Computed values

orthorhombic perovskite ytterbium orthochromite by r2SCAN+U => energy of formation -3.0 eV/atom
Ba2(NO3)(OH)3 [P-62m] by DFT-HSE06 => energy of formation -1.6 eV/atom
Fe3O5 [P-1] by r2SCAN+U => energy of formation -1.5 eV/atom
HfCo3B2 [P6/mmm] by DFT-PBE => energy of formation -0.6 eV/atom
Li6Dy4S9 [R3m] by DFT-r2SCAN => energy of formation -2.0 eV/atom
B1 gadolinium(III) nitride by DFT-r2SCAN => volume 15 Å³/atom; vs experimental value: volume 15.62 Å³/atom (diffraction)
TlCuMnS2 [I-4m2] by DFT-r2SCAN => spin polarisation of a current along its best direction 0.0 %, largest altermagnetic splitting 0.00 eV, mean altermagnetic splitting 0.000 eV
LiY2CuGe2 [P-6m2] by DFT-r2SCAN => shear modulus 61.7 GPa, Young's modulus 147 GPa
FeNiBe2Si [I4mm] by DFT-r2SCAN => bulk modulus 202 GPa
CsLi2Br3 [Cmc21] by r2SCAN+rVV10 => energy of formation -1.8 eV/atom
scandium oxide fluoride [I41md] by DFT-HSE06 => calculated band gap 6.5 eV
TiMoBr6 [F222] by r2SCAN+rVV10 => volume 28 Å³/atom
Ba3HfSnS7 [P63] by r2SCANh => net moment 0.0 μB/atom
HfTiMn4Rh6 [C2/m] by DFT-PBE => net moment 1.5 μB/atom
MnC2O5 [Fdd2] by DFT-PBE => density 1.86 g/cm³, energy above competing phases 93 meV/atom, cohesive energy 5.71 eV/atom
Cu3FeSnS5 [C222] by DFT-r2SCAN => volume 19 Å³/atom
CsPaS3 [P63/mmc] by r2SCAN+rVV10 => density 4.66 g/cm³, energy above competing phases 91 meV/atom, cohesive energy 5.13 eV/atom
Th3P4-type trihafnium tetranitride by DFT-PBE => bulk modulus 206 GPa; vs experimental value: bulk modulus 227 GPa (cubic (c-Hf3N4))
orthorhombic neodymium manganite by r2SCAN+U+rVV10 => energy of formation -3.0 eV/atom
HgTi2N2Cl4 [C2/c] by r2SCAN+rVV10 => energy of formation -1.5 eV/atom
zavaritskite (bismuthyl fluoride) [P4/nmm] by r2SCAN+D4 => density 9.40 g/cm³, energy above competing phases -28 meV/atom; vs experimental value: density 9 g/cm³ (zavaritskite, synthetic)
BaDyFe4O7 [C2] by r2SCAN+U (remark: 4f moments left out) => largest atomic moment 3.54 μB, magnetisation 0.00 T, lead of parallel spins over the best other order -47 meV per magnetic atom
Y3Bi5Se5S7 [Pm] by r2SCAN+rVV10 => density 6.43 g/cm³, cohesive energy 4.17 eV/atom
KLiMn2Si4O12 [C2] by r2SCAN+U (remark: the magnetic order is undecided) => net moment 0.4 μB/atom